Q: What does r²SCAN give for Ta3 W1 (Cmmm, #65)?
A: The states at the Fermi level per eV per atom of its element (Ta 5d) is 0.91 and the states at the Fermi level per eV per atom of its element (W 5d) is 0.64.

Q: What does r²SCAN+rVV10 give for Cl6 In1 Li2 Sc1 (R-3, #148)?
A: The mean Bader basin volume (Li) is 3.6 Å³, the mean Bader basin volume (Sc) is 9.5 Å³, the mean Bader basin volume (In) is 32.5 Å³ and the mean Bader basin volume (Cl) is 31.2 Å³.

Q: What does r²SCAN + SOC give for As4 Mg1 Mn3 Ru3 (P-6m2, #187)?
A: The magnetic anisotropy constant is 0.75 MJ/m³, the magnetic anisotropy energy is 0.26 meV per magnetic atom, the magnetic anisotropy field is 2.9 T, the magnetic hardness parameter is 1.47, the bound on the energy product is 87 kJ/m³ and the spin magnetisation is 0.66 T.

Task: estimate the r²SCAN+rVV10 result for Br6 Ge1 Rb1 Sb1 (P312, #149).
Answer: mean Bader charge (Rb) 0.86 e, mean Bader charge (Ge) 1.03 e, mean Bader charge (Sb) 1.45 e and mean Bader charge (Br) -0.56 e

Q: What does r²SCAN+rVV10 give for Na1 Nb2 P1 S10 (C2/c, #15)?
A: The nearest neighbours (P–S) is 2.00 Å, the nearest neighbours (S–S) is 2.02 Å, the nearest neighbours (Nb–S) is 2.46 Å and the nearest neighbours (Na–S) is 2.81 Å.

Q: What does r²SCAN+U+rVV10 give for MnAl2I2Cl6 (C2/m)?
A: The nearest neighbours (Al–Cl) is 2.10 Å, the nearest neighbours (Al–I) is 2.54 Å and the nearest neighbours (Mn–Cl) is 2.55 Å.

Task: estimate the r²SCAN result for Ba1 Mg3 Si2 (C2/m, #12).
Answer: states at the Fermi level 0.33 per eV per atom

Task: estimate the r²SCAN+U result for Ba3 Mn1 O24 Sr5 Ti7 (Cm, #8).
Answer: mean electron mass 3.10 m_e

Q: What does r²SCAN give for Mg4Pd3Pt2 (P-3m1)?
A: The states at the Fermi level per eV per atom of its element (Pd 4d) is 0.20 and the states at the Fermi level per eV per atom of its element (Pt 5d) is 0.16.

Q: What does HSE06 give for Ba1 Ce1 O8 V2 (P-3m1, #164)?
A: The calculated band gap is 3.68 eV.

Q: What does r²SCAN give for Fe2 Mg1 Y2 (P4/mbm, #127)?
A: The states at the Fermi level per eV per atom of its element (Y 4d) is 0.59 and the states at the Fermi level per eV per atom of its element (Fe 3d) is 0.44.

Task: estimate the r²SCAN shifted to the HSE06 gap + SOC result for Al1 Br1 Po1 (P21/c, #14).
Answer: calculated onset above band gap 0.09 eV, onset of direct absorption at 10 per μm 3.05 eV, direct absorption at 589 nm 0.00 per μm and efficiency of an ideal solar cell 0.5 μm thick by direct absorption 10.5 %

Task: estimate the r²SCAN + SOC result for BaZnSiO4 (barium zinc orthosilicate) (Cm, #8).
Answer: valence spin splitting 0.00 meV and conduction spin splitting 0.00 meV

Task: estimate the r²SCAN+rVV10 result for As2 Ga1 Na1 Rb2 (Ibam, #72).
Answer: mean electron mass 0.16 m_e

Task: estimate the r²SCAN result for B1 Hf2 N1 (Cmcm, #63).
Answer: energy of formation -1.34 eV/atom

Task: estimate the r²SCAN+rVV10 result for BaAlSbS4 (P21/m).
Answer: elastic constant (C44) 11.4 GPa, elastic constant (C55) 19.7 GPa, elastic constant (C66) 9.2 GPa, elastic constant (C15) -4.9 GPa, elastic constant (C25) 3.4 GPa and elastic constant (C35) 13.1 GPa

Task: estimate the r²SCAN result for Bi2 O12 Sm2 Ti3 (I4/mmm, #139).
Answer: electrons per atom (filled shells, Ti 3d) 2.0, band centre from the valence band top (filled shells, Ti 3d) -3.41 eV, electrons per atom (filled shells, O 2p) 4.9 and band centre from the valence band top (filled shells, O 2p) -2.49 eV

Task: estimate the r²SCAN result for B2 Ir5 Mg2 Si1 (P4/mbm, #127).
Answer: shear modulus 126 GPa, Young's modulus 326 GPa, Poisson ratio 0.29, density 14 g/cm³, hydrostatic bulk modulus 258 GPa and universal anisotropy index 0.22

Q: What does HSE06 give for fergusonite terbium tantalate (remark: 4f levels left out)?
A: The calculated least direct gap is 5.91 eV, the calculated band gap with spin-orbit coupling is 5.70 eV and the calculated least direct gap with spin-orbit coupling is 5.87 eV.
In experiments on it, the band gap is 4.0 eV (optical transmittance).

Q: What does r²SCAN give for Dy1 P2 Ru2 (I4/mmm, #139)?
A: The colour CIELAB (L*) is 73, the colour CIELAB (a*) is 1, the colour CIELAB (b*) is 5 and the colour CIELAB (C*) is 5.

Q: What does r²SCAN give for Ba1 F8 Na2 Ru1 (P2/m, #10)?
A: The net moment is 0.00 μB/atom.

Q: What does r²SCAN give for In8 Mg4 Pd3 (P-4m2, #115)?
A: The volume is 21.6 Å³/atom.

Task: estimate the r²SCAN result for Zr4Ru3Zn (Pmmm).
Answer: permittivity at 633 nm (ε1) -0.26 and permittivity at 633 nm (ε2) 26

Task: estimate the r²SCAN result for Cu1 Ga4 Pd3 Sr2 (P-4m2, #115).
Answer: quadrupole coupling size (Cu) 18.5 MHz and highest NQR line (Cu) 9.23 MHz